When Pt3Fe (#139) is calculated with r2SCAN meta-GGA, the mean atomic volume is 15 Å³ per atom. Measurements on Pt3Fe (Pm-3m) find a volume of 14.42 Å³/atom (diffraction).
When indium(II) telluride-II is calculated with rSCAN, the mean atomic volume is 30 Å³ per atom. Experimentally, InTe (Fm-3m) has a volume of 29.22 Å³/atom (diffraction).
We ran DFT (PBEsol) on FeMnCsCl6 (#149) (remark: not the ground state) and found that its mean atomic volume is 30 Å³ per atom.
We ran rev-vdW-DF2 on W2MoSe3STe2 (P1) (Cm order with 42% unlike pairs) and found that its mean atomic volume is 22 Å³ per atom.
When Fe5Mn2Ti (#139) (under 10 GPa pressure) is calculated with DFT (PBEsol) (remark: doubtful), the mean atomic volume is 10 Å³ per atom.
We ran DFT (PBEsol) on Fe2MgSr3O9 (#156) and found that its mean atomic volume is 11 Å³ per atom.
We ran PET-OMat-S+D3(BJ) (machine-learned potential) on rhombohedral bismuth iron oxide (#161) and found that its mean atomic volume is 13 Å³ per atom. In experiments on it, the volume is 12.36 Å³/atom (296 K, diffraction).
We ran DFT (PBEsol) on HgNa (#221) and found that its mean atomic volume is 24 Å³ per atom. Experimentally, HgNa (Cmcm) has a volume of 25.26 Å³/atom (diffraction).
When Ni3Ta (#221) is calculated with WC, the mean atomic volume is 12 Å³ per atom. Experiment gives Ni3Ta (Pmmn) a volume of 12.22 Å³/atom (diffraction).
When Cs2GeClBr3 (#71) is calculated with SCAN+rVV10, the mean atomic volume is 36 Å³ per atom.
When Al3AgMn2 (#123) (-3% uniaxial deformation along [001]) is calculated with DFT (PBEsol), the mean atomic volume is 14 Å³ per atom.
When PtAg (Pm-3m) is calculated with DFT (PBEsol), the mean atomic volume is 16 Å³ per atom.